Computed values

Crystal; Space group; System; Theory; Result; measured
TiZrN2; R-3m; -3.6% biaxial strain parallel to (0001); PBE; "a 3.027 Å; c 15.76 Å; mass per unit volume 6.658 g/cm3; nearest-neighbor distance averaged over all atoms 2.155 Å; shortest bond length from Zr to its first coordination sphere 2.254 Å; distance from Zr to its farthest first-shell neighbor 2.254 Å"; -
Sc3NTe3; P-62m; -; PBEsol; "a 7.080 Å; c 3.808 Å; mass per unit volume 5.341 g/cm3; nearest-neighbor distance averaged over all atoms 2.418 Å"; -
VTaSe5; Pm; -; PBEsol; "a 6.814 Å; b-axis lattice constant 3.857 Å; c 7.615 Å; mass per unit volume 5.440 g/cm3; nearest-neighbor distance averaged over all atoms 2.392 Å; lattice angle β of the conventional cell 107.1 °"; -
GeMo2SnTe6; R3; -0.5% biaxial strain parallel to (0001); rev-vdW-DF2; "a 7.193 Å; c 19.36 Å; mass per unit volume 6.599 g/cm3; nearest-neighbor distance averaged over all atoms 2.763 Å; shortest bond length from Sn to its first coordination sphere 3.025 Å; distance from Sn to its farthest first-shell neighbor 3.747 Å"; -
CrCuF5; Pnma; -; PBE+U; "a 6.244 Å; b-axis lattice constant 7.655 Å; c 8.008 Å"; -
La3Sc3Tl2C2; P-4m2; -3% biaxial strain in the (001) plane; PBEsol; "a 4.659 Å; c 9.998 Å; mass per unit volume 7.532 g/cm3; nearest-neighbor distance averaged over all atoms 2.528 Å; shortest bond length from Tl to its first coordination sphere 3.197 Å; distance from Tl to its farthest first-shell neighbor 3.649 Å"; -
NbCrS4; Cmmm; uniaxially strained by +2% along [001]; PBEsol; "a 7.985 Å; b-axis lattice constant 8.114 Å; c 3.424 Å; mass per unit volume 4.089 g/cm3; nearest-neighbor distance averaged over all atoms 2.337 Å; shortest bond length from Cr to its first coordination sphere 2.300 Å"; -
VMn3Li2O8; Cmc21; -; PBE+U; "a 6.024 Å; b-axis lattice constant 9.972 Å; c 9.623 Å"; -
In2Ga2SSe3; P3m1; -; PBE+D3(BJ); "a 3.851 Å; c 16.26 Å; mass per unit volume 5.073 g/cm3; nearest-neighbor distance averaged over all atoms 2.535 Å"; -
Cs2AgInCl6 double perovskite; Fm-3m; -1% uniaxial strain along [111]; PBEsol; "a 10.37 Å; mass per unit volume 4.176 g/cm3; nearest-neighbor distance averaged over all atoms 2.766 Å; shortest bond length from Ag to its first coordination sphere 2.655 Å; distance from Ag to its farthest first-shell neighbor 2.655 Å; average Poisson strain 0.350 %"; unstrained Cs2AgInCl6 (cubic double perovskite (elpasolite), Fm-3m): a = 10.47 Å (300 K, powder XRD)
In2Ga; Fmmm; Fmmm order; PBEsol; "a 4.669 Å; b-axis lattice constant 4.685 Å; c 12.59 Å; mass per unit volume 7.220 g/cm3; nearest-neighbor distance averaged over all atoms 3.061 Å"; -
WMo4; I4/m; -; LDA; "a 6.969 Å; c 3.112 Å; mass per unit volume 12.47 g/cm3; nearest-neighbor distance averaged over all atoms 2.696 Å; shortest bond length from Mo to its first coordination sphere 2.695 Å; distance from Mo to its farthest first-shell neighbor 2.699 Å"; -
AlTaTi2C2; P63/mmc; -3.6% biaxial strain parallel to (0001); PBEsol; "a 2.978 Å; c 18.97 Å; mass per unit volume 7.471 g/cm3; nearest-neighbor distance averaged over all atoms 2.203 Å; shortest bond length from C to its first coordination sphere 2.045 Å; distance from C to its farthest first-shell neighbor 2.199 Å"; -
Ni5CoFeMn; Pmm2; +1.2% biaxial strain parallel to (001); PBEsol; "a 3.516 Å; b-axis lattice constant 3.573 Å; c 6.873 Å; mass per unit volume 8.907 g/cm3; nearest-neighbor distance averaged over all atoms 2.446 Å; shortest bond length from Fe to its first coordination sphere 2.415 Å"; -
lead zirconate titanate 50/50; P4/mmm; pressurized to 7.5 GPa; PBE; "a 5.671 Å; c 4.048 Å; mass per unit volume 8.284 g/cm3; nearest-neighbor distance averaged over all atoms 2.144 Å; shortest bond length from Ti to its first coordination sphere 1.939 Å; distance from Ti to its farthest first-shell neighbor 2.024 Å"; -
zircon gadolinium orthovanadate; -; +1% biaxial strain parallel to (110); PBE; "a 7.268 Å; c 6.441 Å; mass per unit volume 5.315 g/cm3; nearest-neighbor distance averaged over all atoms 1.832 Å; shortest bond length from V to its first coordination sphere 1.726 Å; distance from V to its farthest first-shell neighbor 1.726 Å"; "unstrained GdVO4 (I41/amd): a = 7.223, c = 6.374 Å (293 K, diffraction); unstrained GdVO4 (zircon, I41/amd): density 5.48 g/cm³ (single crystal)"
manganese disulphide; Pnnm; uniaxially strained by +1.5% along [100]; PBEsol; "a 4.695 Å; b-axis lattice constant 5.475 Å; c 3.166 Å; mass per unit volume 4.858 g/cm3; nearest-neighbor distance averaged over all atoms 2.210 Å; shortest bond length from S to its first coordination sphere 2.210 Å"; unstrained MnS2 (hauerite, Pa-3): density 3.5 g/cm³ (specific gravity of mineral)
lanthanum aluminum oxide; Imma; -3% biaxial strain parallel to (001); PBEsol; "a 5.185 Å; b-axis lattice constant 7.321 Å; c 5.468 Å; mass per unit volume 6.845 g/cm3; nearest-neighbor distance averaged over all atoms 1.989 Å; shortest bond length from La to its first coordination sphere 2.468 Å"; unstrained LaAlO3 (rhombohedral perovskite, R-3c): density 6.51 g/cm³
TiSnN2; R-3m; pressurized to 10 GPa; PBEsol; "a 3.032 Å; c 17.20 Å; mass per unit volume 7.078 g/cm3; nearest-neighbor distance averaged over all atoms 2.174 Å; shortest bond length from Sn to its first coordination sphere 2.481 Å; distance from Sn to its farthest first-shell neighbor 2.481 Å"; -
NbZrN2; P-6m2; -; PBE; "a 3.070 Å; c 5.571 Å; mass per unit volume 7.746 g/cm3; nearest-neighbor distance averaged over all atoms 2.237 Å; shortest bond length from Zr to its first coordination sphere 2.291 Å; distance from Zr to its farthest first-shell neighbor 2.291 Å"; -
SiO2; Ama2; +1% biaxial strain in the (100) plane; PBEsol; "a 8.347 Å; b-axis lattice constant 8.948 Å; c 5.078 Å; mass per unit volume 2.104 g/cm3; nearest-neighbor distance averaged over all atoms 1.619 Å; shortest bond length from Si to its first coordination sphere 1.618 Å"; unstrained SiO2 (amorphous, fused quartz fiber): density 2.2 g/cm³
ScMg2AsO2; I4/mmm; pressurized to 4 GPa; PBEsol; "a 3.858 Å; c 10.77 Å; mass per unit volume 4.152 g/cm3; nearest-neighbor distance averaged over all atoms 2.150 Å; average distance from the As site to its 4 nearest neighbors 2.728 Å"; -
Ga3Cr2Sr; Cmcm; -; PBE; "a 10.52 Å; b-axis lattice constant 8.594 Å; c 5.058 Å"; -
Zr2PbBaO6; Pmm2; -3% biaxial strain parallel to (001); PBEsol; "a 4.040 Å; b-axis lattice constant 8.074 Å; c 4.355 Å; mass per unit volume 7.282 g/cm3; nearest-neighbor distance averaged over all atoms 2.139 Å; shortest bond length from Ba to its first coordination sphere 2.760 Å"; -